1T-TiSe$_{2}$ (space group P$\bar{3}$m1, No. 164) by r2SCAN+rVV10 => computed band gap E$_{g}$ 0.00 eV [expt.: band gap 0.07 eV]